Computed values

Q: What does vdW-DF-cx give for HfSe2 (P-3m1, trigonal) (-1% biaxial strain in the (0001) plane)?
A: The theoretical energy gap between occupied and unoccupied states is 0.134 eV.

Experiment gives Ge0.2Si0.8 (alloy, amorphous) an optical gap of 1.62 eV (film, hydrogenated (a-Si1-xGex:H), glow discharge).
Q: What does GFN1-xTB (tight binding) give for ordered Ge0.2Si0.8 (Cm, monoclinic)?
A: The theoretical largest gap near EF is 0.428 eV and the theoretical energy gap between occupied and unoccupied states is 0.428 eV.

Q: What does DFT (r2SCAN) give for a neutral P-on-In antisite (site 3 of 5) in In5PAs4 (Cm) (30-atom cell) (remark: doubtful)?
A: The net magnetic moment of the simulation cell (spin only) is 0.223 μ_B and the largest atomic spin magnetic moment is 0.028 μ_B.

Q: What does r²SCAN+D4 give for a neutral Ag interstitial in Ag9InGaBi (P3) (36-atom cell)?
A: The density of states within about 0.4 eV of the Fermi energy is 0.278 states/eV per atom.

Task: estimate the DFT-PBEsol result for the (010) surface of Ga3AlAs4 (Cm) (4.1 Å film).
Answer: E_vac − E_CBM 3.78 eV

Task: estimate the DFT (r2SCAN) result for a Hf dopant on a Nb site (Hf_Nb) in Ta2NbWMo2 (Cmm2, orthorhombic) (1 out of 4).
Answer: length of lattice vector a 3.223 angstrom, b-axis lattice constant 4.656 angstrom, c-axis length 13.46 angstrom, mean dopant–neighbour distance over the 8 closest atoms 2.822 angstrom and per-atom volume change ΔV/V0 0.683 %

Task: estimate the r²SCAN+rVV10 result for an ultrathin sheet of 3R-NbS2 (4-layer).
Answer: electron work function 6.28 eV

When GaAlO3 (alloy, R-3c) is measured, the band gap is 6.45 eV (film, XPS energy-loss onset).
Q: What does rSCAN give for GaAlO3 (Cm)?
A: The theoretical E_gap is 3.68 eV.

In experiments on BN (hexagonal (layered), P63/mmc), the smallest direct gap is 6.42 eV (film, 300 K, photocurrent excitation spectroscopy).
Q: What does DFT-PBE give for a c-BN(1 1 0) slab (7.7 Å thick film)?
A: The theoretical smallest direct gap is 3.081 eV.

Experiment gives MgF2 (P42/mnm) a band gap of 12.2 eV.
Q: What does DFT-PBE give for MgF2 (Pa-3, cubic)?
A: The theoretical largest gap near EF is 7.057 eV and the theoretical energy gap between occupied and unoccupied states is 7.057 eV.

Q: What does DFT-PBEsol give for ordered AlSb0.75P0.25 (P-43m, cubic)?
A: The average electron effective mass is 0.20 mₑ.

Q: What does DFT-PBE give for a RuNiSi4(1 0 1) slab (P4/mmm, tetragonal) (12.7 Å thick film) (remark: doubtful: it includes the strain energy of another functional's geometry)?
A: The surface energy is 1.01 J m-2.

Task: estimate the DFT-PBEsol result for neutral Sn on the Ge site (Sn_Ge) (site 3 of 3) in ordered Sn1.5Ge1.5N4 (Pm, monoclinic) (28-site supercell).
Answer: average outward relaxation of the first-neighbor shell around the defect 0.141 angstrom and maximum atomic displacement in the host lattice 0.260 angstrom

Q: What does revPBE+D3(BJ) give for a sheet of Al2BN3?
A: The ionization energy is 5.20 eV.

Task: estimate the PBE+D3 result for a (10-11)-cut slab of Li3Al2 (t_film ≈ 11 Å, surface ∥ parent {411}_cubic, outermost Li → Cd).
Answer: electron work function 4.06 eV

Q: What does DFT (r2SCAN) give for SrGaSiH (P3m1, trigonal) (remark: doubtful)?
A: The mean nearest-neighbour distance is 2.101 angstrom and the shortest interatomic distance is 1.744 angstrom.